Computed values

Formula; Space group; Case; Functional; Remark; Result; measured
MgSb2(PO4)2(OH)2; P1; -; HSE06 with spin-orbit coupling; -; computed bandgap 4.84 eV; -
BaGe2P2; P42mc; -; r2SCAN+rVV10; -; ΔH_f -0.64 eV/atom; -
RbC4O4N3H2; P-1; -; DFT (r2SCAN); -; "theoretical density 2.37 g/cm³; formation energy with respect to competing phases 219 meV atom⁻¹; cohesive energy per atom 5.07 eV/atom"; -
ScGeSi; Cmcm; -; r2SCAN+rVV10; with most of the surface rearranged; "elongation of the Wulff shape 1.04; flatness of the Wulff polyhedron 1.02; relative area of the most exposed facet family in the Wulff construction 38 %; Wulff-shape surface energy Σγ_hkl A_hkl/ΣA_hkl 1.30 J m⁻²; 5 nm particle formation energy -0.396 eV/atom; equilibrium crystal shape (ECS) sphericity Ψ 0.95"; -
In3GaSb4; P-43m; -; HSE06 with spin-orbit coupling; -; "E_g,dir − E_g (HSE06+SOC) 0.00 eV; spin–orbit lowering of the HSE06 gap E_g 0.26 eV"; -
titanite-type CaTiGeO5; P21/c; -; hybrid DFT (HSE06); -; magnetization M 0.00 Bohr magnetons per atom; -
Nb16V15O76(AsO4); Cm; -; hybrid DFT (HSE06); -; computed bandgap 3.32 eV; -
Sc2TcAg; P4/mmm; -; r2SCAN+rVV10; -; V/N 18.1 Å³ per atom; -
Tm2S3; P21/m; P atom occupying a S lattice site (PS); the study of a defect (r2SCAN, against HSE06's band edges, with one trapped carrier's self-interaction removed); -; E_f(defect) at E_F = (E_V + E_C)/2 for the most favorable chemical potentials 1.11 eV; -
Mg3Al4Hf(HPO4)4(PO4)4·8H2O; P1; (100) surface; DFT (r2SCAN); perhaps lowered by a distortion; surface energy σ 0.61 J m⁻²; -
MgHgO2; R-3m; -; DFT (r2SCAN); -; "theoretical density 8.04 g/cm³; formation energy with respect to competing phases -1 meV atom⁻¹; cohesive energy per atom 3.65 eV/atom"; -
Zr2Ir6B; Fm-3m; (111) surface; the study of adsorption in HSE06 (starting from r2SCAN's structures); -; DFT-HSE06 adsorption energy of atomic hydrogen -0.946 eV; -
Bi3In5Se12; Ia-3d; -; HSEsol; -; computed bandgap 1.90 eV; -
(001)-oriented ordered Hg0.8Cd0.2Te0.2Se0.8 surface; I-4m2; -; the study of adsorption in HSE06 (starting from r2SCAN+rVV10's structures); on one of two sides that nearly tie; ΔE_ads(CO) at the HSE06 level -0.02 eV; -
(001)-oriented Nb2Mo surface; I4/mmm; -; DFT (r2SCAN); -; WF 3.77 eV; -
NaCl-type CsF; -; -; DFT (r2SCAN); -; ΔH_f -2.86 eV/atom; formation enthalpy = -2.868 eV/atom (298.15 K, evaluated thermochemical data)